Computed values

crystal; symmetry; functional; B0 [GPa]; measured
Ti6ReN4; I4/mmm, tetragonal; GGA-PBEsol; 253; -
Cu6Sn5; C2/c, monoclinic; r²SCAN; 94; bulk modulus = 84.4 GPa (ultrasonic pulse-echo)
Ba3LaTi4O12; Im-3m, cubic; r²SCAN; 187; -
TlInSe2; R3m; r²SCAN; 45; -
CeCmO4; R-3m; r²SCAN; 180; -
ZnInNS; R3m, rhombohedral; r2SCAN+rVV10; 108; -
Mn3Fe5O12; R-3, rhombohedral; r2SCAN+U; 185; -
Y3BiMgSe3; Pm-3m, cubic; r2SCAN+rVV10; 68; -
half-Heusler TiRhBi; -; r²SCAN; 138; -
V2O5; P4/n; r2SCAN+rVV10; 38; V2O5 (Pmmn): bulk modulus = 50 GPa
Zn2Pt3O8; R3m, rhombohedral; r²SCAN; 82; -
SrAgInP2; P3m1, trigonal; r²SCAN; 55; -
FeSb2O(O3)F11; P1; r2SCAN+U+rVV10; 17; -
marshite (CuI); -; r2SCAN+rVV10; 47; bulk modulus = 35.5 GPa
Zr2O3S; Pca21; r²SCAN; 196; -
NaCuAl2Te4; C2/m; r2SCAN+rVV10; 26; -
NaSrLaZn3O6; Pna21, orthorhombic; r²SCAN; 99; -
Ba2BiH2; I4/mmm, tetragonal; GGA-PBEsol; 31; -
Rh2B; Pnnm, orthorhombic; r²SCAN; 254; -
Ba3Nb4O12; Im-3m, cubic; r²SCAN; 192; -
ErHPo; P-6m2, hexagonal; r²SCAN; 70; -
pyrolusite (MnO2); -; r2SCAN+U; 250; bulk modulus = 260 GPa (pyrolusite, isothermal)
LiScO2; I41/amd, tetragonal; r²SCAN; 131; -
Li3MgHf8Zr4N16; Fmm2, orthorhombic; r²SCAN; 226; -
Sr4Re6O19; I23; r²SCAN; 127; -
HoNiO3 perovskite; P21/c, monoclinic; r2SCAN+U; 198; -
La3VO7; Cm, monoclinic; r²SCAN; 117; -
LaNbO4; P21, monoclinic; r²SCAN; 134; LaNbO4 (C2/c): bulk modulus = 111 GPa
Na4WO5; P-1; r²SCAN; 72; -
Li3OF; R-3c; r²SCAN; 68; -
Zn3Te2Se; Cc; r2SCAN+rVV10; 57; -
IrO3; P6322, hexagonal; r²SCAN; 195; -